Calculations on tetrakis(dimethylamido)zirconium adsorbed on a full inhibitor layer of butanethiol (bound by BuSH → C4H9* + S* + ½ H2; 2.7 per nm²) on bare W(110) (1.48 nm² cell) with transition-state theory on optB88-vdW//r2SCAN+rVV10 (remark: not checked against measurements; with estimated vibrations) yield a log10 of the rate constant of molecular desorption in s⁻¹ (150 °C) of 8.8, a log10 of the rate constant of molecular desorption in s⁻¹ (250 °C) of 10.7 and a log10 of the rate constant of molecular desorption in s⁻¹ (350 °C) of 12.0.
With DFT-PBEsol, we obtain for LaNi (Cmcm) (a < c < b) a lattice constant a of 3.787 Å, a lattice constant b of 10.692 Å and a lattice constant c of 4.284 Å. In the lab, it shows a = 3.907, b = 10.81, c = 4.396 Å (on the paper's own axes).
With RPBE on rescaled r2SCAN geometries, we obtain for an isolated [110] nanowire with a diameter of 1.2 nm, made of RhAl (Pm$\bar{3}$m) (periodic Al$_{18}$Rh$_{18}$ cell of 36 atoms, current parallel to the wire, at 300 K) (remark: not checked against measurements; a slightly lower magnetic state may exist) a ballistic conductance (Fermi level shifted by -0.2 eV) of 6.45 G₀, a ballistic conductance (Fermi level shifted by -0.1 eV) of 9.47 G₀, a ballistic conductance (Fermi level shifted by +0.1 eV) of 9.61 G₀ and a ballistic conductance (Fermi level shifted by +0.2 eV) of 6.77 G₀.
Calculations on N on O's site in α-Al2O3 (R-3c) (neutral, 1 unpaired electron, 1e20 defects/cm³) with r2SCAN + T-matrix and Boltzmann transport (remark: this method missed its lab check; leaves out scattering by the defect's spin or reorientation) yield a mean phonon-defect scattering rate (2 THz) of 0.034 ns⁻¹, a mean phonon-defect scattering rate (3 THz) of 0.20 ns⁻¹, a mean phonon-defect scattering rate (4 THz) of 0.74 ns⁻¹, a mean phonon-defect scattering rate (6 THz) of 5.9 ns⁻¹, a mean phonon-defect scattering rate (8 THz) of 22 ns⁻¹ and a mean phonon-defect scattering rate (12 THz) of 46 ns⁻¹.
With r2SCAN + Boltzmann transport, we obtain for D019 Al$_{3}$Y (P6$_{3}$/mmc) (remark: this method missed its lab check) an electron mean free path at 295 K, as ρλ over the phonon-limited resistivity (along a) of 11.5 nm, an electron mean free path at 295 K, as ρλ over the phonon-limited resistivity (along c) of 11.9 nm, a current-weighted electron mean free path at 295 K (along a) of 12.5 nm and a current-weighted electron mean free path at 295 K (along c) of 12.9 nm.
With r2SCAN+rVV10 with PBEsol's Born charges and ε∞, we obtain for perovskite-phase SrTiO$_{3}$ ((110) film clamped to the lattice of SrVO3, space group Imm2, pseudocubic axes a ≤ b, single domain at 0 K and fixed strain) (remark: this method missed its lab check; functionals disagree on whether it's polar; seems to include a switch that may be irreversible; the cell is polar, so this may be a frozen ferroelectric's response; r2SCAN+rVV10 missed a lab check of how strain shifts anatase's soft mode; omits the quantum motion that keeps real SrTiO3 non-polar) a polarization induced by 1 MV/cm (normal to the film, in the softer sense) of 27.07 μC/cm² and an energy density stored at 1 MV/cm (normal to the film, in the softer sense) of 5.84 J/cm³.
Calculations on nitrogen substituting for oxygen in amorphous indium gallium zinc oxide (In:Ga:Zn = 2:1:2) (charge 0, with N bonded to Zn at 1.98 Å, In at 2.10 Å, In at 2.22 Å, In at 2.32 Å) with DFT-r2SCAN (remark: a learned potential made the glass) yield a Bader charge of that N of -1.21 e.
Calculations on a surface Ru atom (bonded to H, 6 Al and 4 Ru; level with the adsorbate-free surface's top heavy atom; one of 2 alike) beside reacted H2S (split into S (on Al and Ru) and 2 × H (on Ru)) on RuAl(110) (clean surface) (surface concentration Γ = 1.00 nm⁻²) with PBEsol ΔSCF on r2SCAN+rVV10 geometries (remark: its lab check passed, but had no case like this; other products may be lower) yield a core-level Ru 3d5/2 binding-energy shift (relative to the substrate's own line) of -0.03 eV.